Calculated properties

crystal	symmetry	case	theory	result	lab value
tungstia (WO3)	Cmcm	-	PBE+D3(BJ)	ρ 5.895 g cm⁻³; mean nearest-neighbor separation 1.812 Å; cell length a 3.785 Å; length of lattice vector b 9.674 Å; lattice parameter c 7.134 Å; mean bond length between the W site and its 4 nearest neighbours 1.856 Å	WO3 (monoclinic, P21/c): density 7.2 g/cm³
cesium tribromocuprate(II) (CsCuBr3)	P63/mmc	-	PBE	ρ 4.453 g cm⁻³; mean nearest-neighbor separation 2.863 Å; cell length a 7.646 Å; lattice parameter c 6.424 Å; mean bond length between the Br site and its 2 nearest neighbours 2.623 Å	-
Cs2PbGeI6	Fm-3m	+1% biaxial strain in the (001) plane	PBEsol	ρ 4.839 g cm⁻³; mean nearest-neighbor separation 3.221 Å; shortest I nearest-neighbour distance 2.911 Å; maximum first-shell I–neighbour separation r_max 3.154 Å; lattice strain Δd/d_0 of the (001) planes -0.244 %	-
Ti4Cr2CN	P-3m1	-	PBEsol	ρ 5.417 g cm⁻³; mean nearest-neighbor separation 2.231 Å; cell length a 2.924 Å; lattice parameter c 13.31 Å; mean bond length between the Cr site and its 12 nearest neighbours 2.814 Å	-
CsKCa2Sb2	Pmmm	-	PBEsol	ρ 3.107 g cm⁻³; mean nearest-neighbor separation 3.311 Å; cell length a 4.289 Å; length of lattice vector b 6.789 Å; lattice parameter c 9.097 Å; average Sb-site bond length (first coordination sphere) 3.180 Å	-
MgPdO2	Pmna	-	PBE	ρ 5.451 g cm⁻³; mean nearest-neighbor separation 2.026 Å; cell length a 5.403 Å; length of lattice vector b 4.180 Å; lattice parameter c 4.390 Å; mean bond length between the Mg site and its 4 nearest neighbours 2.022 Å	-
CoPt	Pm-3m	-	PBE	ρ 15.36 g cm⁻³; mean nearest-neighbor separation 2.613 Å; cell length a 3.017 Å; mean bond length between the Pt site and its 8 nearest neighbours 2.613 Å	CoPt (P4/mmm): density 15.5 g/cm³ (permanent magnet grade)
yttrium(III) phosphide (YP)	Fm-3m	-	PBEsol	ρ 4.526 g cm⁻³; mean nearest-neighbor separation 2.802 Å; cell length a 5.603 Å; mean bond length between the Y site and its 6 nearest neighbours 2.802 Å	density 4.388 g/cm³ (X-ray), a = 5.652 Å (diffraction)
MgZnSSe	P3m1	-	PBEsol	ρ 3.709 g cm⁻³; mean nearest-neighbor separation 2.417 Å; cell length a 3.967 Å; lattice parameter c 19.78 Å; mean bond length between the Mg site and its 4 nearest neighbours 2.510 Å	-
MnFePd	I4mm	-	PBE	ρ 9.189 g cm⁻³; mean nearest-neighbor separation 2.575 Å; cell length a 2.647 Å; lattice parameter c 11.20 Å; mean bond length between the Pd site and its 12 nearest neighbours 2.681 Å	-
Mo4SSe7	P3m1	-	PBE+D3(BJ)	ρ 6.907 g cm⁻³; mean nearest-neighbor separation 2.507 Å; cell length a 3.261 Å; lattice parameter c 25.29 Å; mean bond length between the Mo site and its 6 nearest neighbours 2.512 Å	-
SFWO (Sr2FeWO6)	Fm-3m	-	PBEsol	ρ 6.877 g cm⁻³; mean nearest-neighbor separation 2.109 Å; cell length a 7.902 Å; mean bond length between the Fe site and its 6 nearest neighbours 2.026 Å	-
AgScO2	P4/mmm	-	r²SCAN+D3(BJ)	ρ 5.530 g cm⁻³; mean nearest-neighbor separation 2.166 Å; cell length a 4.014 Å; lattice parameter c 3.445 Å; mean bond length between the Sc site and its 4 nearest neighbours 2.007 Å	-
CdBe4S4Te	R3m	-	PBE	ρ 3.636 g cm⁻³; mean nearest-neighbor separation 2.186 Å; cell length a 3.398 Å; lattice parameter c 55.41 Å; mean bond length between the Be site and its 4 nearest neighbours 2.119 Å	-
MoReS4	P-6m2	-	PBE+D3(BJ)	ρ 6.673 g cm⁻³; mean nearest-neighbor separation 2.398 Å; cell length a 3.143 Å; lattice parameter c 11.94 Å; mean bond length between the S site and its 3 nearest neighbours 2.398 Å	-
GeSi2O6	C222	-	PBE	ρ 2.793 g cm⁻³; mean nearest-neighbor separation 1.636 Å; cell length a 5.162 Å; length of lattice vector b 9.096 Å; lattice parameter c 5.693 Å; mean bond length between the Ge site and its 4 nearest neighbours 1.744 Å	-